DFT results

formula	space group	case	theory	remark	result	lab value
Si: silicon with 1 B, 1 N and 2 H added, and 1 Si removed, structure 35b7e8	-	-	our DFT code (PBEsol)	-	E − E_start -0.46 eV	-
ZrP2O7	Pnnm	-	DFT-r2SCAN	-	density ρ 2.81 g cm⁻³; ΔE vs. competing phases 19 meV per atom; cohesive energy of the solid 6.07 eV/atom	ZrP2O7 (cubic, Pa-3): density 3.135 g/cm³
PrPd2Ga	Pnma	-	DFT-r2SCAN	-	density ρ 9.05 g cm⁻³; ΔE vs. competing phases -19 meV per atom; density of states at the Fermi level 0.46 per eV per atom	-
URuAl	P-62m	-	DFT-PBE	-	density ρ 11.08 g cm⁻³; ΔE vs. competing phases 63 meV per atom; cohesive energy of the solid 5.85 eV/atom; density of states at the Fermi level 1.81 per eV per atom	-
Ba–O in 10 nm of Ga17In19N36	-	-	VASP (HSE06 on PBE+U geometries)	-	trap energy ET − EV 0.6745 eV; electron capture barrier ΔEb 0.0922 eV	-
ZrTiO2	P31m	-	DFT-r2SCAN	-	magnetization M 0.0 μB/atom	-
CsCl3	Pnma	-	r2SCAN+rVV10	-	formation energy per atom -1.3 eV/atom	-
CsBaPtAu	P21/m	-	DFT-PBE	-	formation energy per atom -0.5 eV/atom	-
KBaScGe2O7	Cc	-	DFT-PBEsol	-	magnetization M 0.0 μB/atom	-
Ga2Al2SeS5	Pmc21	-	optB86b-vdW	-	magnetization M 0.0 μB/atom	-
NdNiAl4	Cmcm	interstitial H	DFT-r2SCAN	4f moments left out	E_bind (single H interstitial) -0.17 eV; ΔV_rel(H_i) 2.4 Å³; change in the cell's net magnetic moment due to a single hydrogen interstitial 0.00 μ_B	-
Sb2O5	C2/c	-	DFT-r2SCAN	-	average volume per atom 12 Å^3/atom	volume 11.37 Å³/atom (diffraction)
Hf2N2Te	P-3m1	-	DFT-HSE06	-	theoretical energy gap 0.0 eV	-
4H-SiC, doped with 10^18.65 cm⁻³ Al, grown at 1700 °C with anion share 1	-	-	HSE06 defect energies in mass action	in holes, at the solubility limit	log10 of the doping limit per cubic centimeter 18.47	-
A15 Nb3Ir	-	-	DFT-r2SCAN	-	formation energy per atom -0.5 eV/atom	-
LiMgHf2Sn2	P-4m2	-	DFT-PBE	-	formation energy per atom -0.3 eV/atom	-
Cu2IBr	P4/nmm	-	r2SCAN+D4	-	average volume per atom 24 Å^3/atom	-
BaCd2TeO6	R3	-	DFT-HSE06	-	theoretical energy gap 2.6 eV	-
ZnTe–MgTe mixed crystal with 32% MgTe and Li impurities at a density of 10^17.3 cm⁻³ (growth conditions: 600 °C, anion share 1)	-	-	VASP (PBEsol)	-	log10 of the free hole concentration p in cm⁻³ 17.51; supersaturation expressed as a chemical potential difference -0.747 eV	-
AgGaSnS4	I-4	-	DFT-HSE06	-	theoretical energy gap 2.5 eV	-
C15 ZrFe2	Fd-3m	-	DFT-r2SCAN	-	density ρ 7.53 g cm⁻³; ΔE vs. competing phases -86 meV per atom; cohesive energy of the solid 5.21 eV/atom; density of states at the Fermi level 0.60 per eV per atom	density 7.69 g/cm³
Ge2TeSeS2	C2	(0 0 1) face, another cut	r2SCAN+rVV10	perhaps lowered by a distortion	surface energy σ 0.6 J m-2	-
CaPd2Sb	Fm-3m	-	DFT-r2SCAN	-	formation energy per atom -0.7 eV/atom	-
Pa3PbB	Pm-3m	(1 0 0) face	r2SCAN+rVV10	-	surface energy σ 1.4 J m-2	-